DFT results

CuInSn intermetallic (space group I4mm, no. 107) by DFT-PBEsol => lattice constant a 3.145 Å, lattice constant c 12.18 Å, density 8.190 g/cm³, mean distance to the nearest neighbour 2.820 Å
Cd₂SeTe (space group P-4m2, no. 115), under biaxial strain of -2.4% in the (001) plane, other dimensions fixed by HSE06@PBE => computed band gap 1.3 eV
indium gallium aluminum antimonide InGaAlSb₃ (space group P3m1, no. 156) by PET-MAD-S 1.6 (machine-learned potential) => elastic constant C44 21.63 GPa
barium strontium titanium oxide BaSrTi₂O₆ (space group P4/mmm, no. 123), uniaxially strained by +0.5% along [001] by DFT-PBE => volume 13 Å³/atom
cesium nitride CsN₂ (space group I4/mmm, no. 139) by PET-OMAD-S (machine-learned potential) => lowest optical phonon at the zone centre (negative if imaginary) 134.8 cm⁻¹
Fe₆PtNi intermetallic (space group P4/mmm, no. 123), -0.75% (110) biaxial strain by DFT-PBEsol => strain normal to the (110) plane 1.024 %
calcium hafnium zirconium oxide Ca₂HfZrO₆ (space group Fm-3m, no. 225) by DFT-PBEsol (remark: without LO-TO splitting) => highest zone-center phonon frequency 896 cm-1
barium calcium silicide BaCaSi₄ (space group C222₁, no. 20), +2.25% (010) biaxial strain by SevenNet-0 (machine-learned potential) => volume 24 Å³/atom
Fe₂NiSn intermetallic (space group Ama2, no. 40) by DFT-PBE => volume 14 Å³/atom
CdZnTe2 (space group R3m) by PBE0 => computed smallest direct gap 2.411 eV
Ga2Al2N3As (space group Cm) by DFT-PBE => mean distance from the N site to its 4 nearest neighbours 2.019 Å
CoRhBO₄ (space group Pnma, no. 62) by DFT-r2SCAN => computed gap between filled and empty bands at the mesh's k-points, which can be wider than the band gap (0 if under 0.1 eV) 0.99 eV
27R-SiC (space group R3m, no. 160), uniaxially strained by +1.2% along [1-100] by DFT-PBEsol => mean transverse strain -0.177 %
iron silicide Fe₃Si (space group Pm-3n, no. 223), at the lattice parameters of V₃Si by DFT-PBEsol => elastic constant C44 55.45 GPa, largest spin moment on one atom 2.389 μB, Poisson's ratio (Hill average) 0.215, longitudinal speed of sound in a polycrystal 5.545 km/s, transverse speed of sound in a polycrystal 3.339 km/s, elastic Debye temperature 472.9 K; vs experiment: unstrained Fe3Si (DO3 ordered, Fm-3m): ordered moment 1.35 μB (for Fe, polarized neutron diffraction); unstrained Fe3Si (Fm-3m): Debye temperature 477 K
Zn₃Bi₂S₂Cl₈ (space group C2/m, no. 12) by r2SCAN+D3(BJ) => hole mass (harmonic mean over directions) 1.559 m_e
NiCu₂Al intermetallic (space group P2/m, no. 10), +2.4% (010) biaxial strain by optB88-vdW => volume 12 Å³/atom